How well do first-principles methods describe CsVP2S7 (C2)?

Volume. Calculations give 27.64 Å³/atom with DFT (PBE), 27.59 Å³/atom with PET-OMat-S (machine-learned potential), 26.13 Å³/atom with r2SCAN meta-GGA, 26.9 Å³/atom with HSE06 hybrid DFT and 24.92 Å³/atom with DFT (PBEsol). In the lab it is 24.78 Å³/atom (293 K, diffraction).